First-principles data

| formula | symmetry | system | functional | mean atomic volume [A^3/atom] | experimental value |
|---|---|---|---|---|---|
| SrCu₂O₂ | I4₁/amd | under uniaxial strain of +1% in the [001] direction | PBEsol | 14 | - |
| Ti₂CuAl₃ | R3̄m | biaxial ε_∥ = +2.25%, (112̄0) plane | r2SCAN | 16 | - |
| Ti5Pd | Cmmm | - | MACE-MPA-0 (machine-learned potential) | 17 | - |
| PtAu₅ | Cmmm | - | r2SCAN | 17 | - |
| InGa₂AlAs₄ | Pmm2 | biaxial ε_∥ = -0.8%, (001) plane | PET-OMAD-S (machine-learned potential) | 24 | - |
| thortveitite (Sc₂Si₂O₇) | C2/m | biaxial ε_∥ = +2.4%, (001) plane | MS1 | 12 | unstrained Sc2Si2O7 (C2/m): volume = 11.47 Å³/atom (diffraction) |
| In₃Ni₂ | Immm | - | LDA | 17 | In3Ni2 (P-3m1): volume = 17.65 Å³/atom (diffraction) |
| BaPtS | P6₃/mmc | - | PBEsol | 23 | - |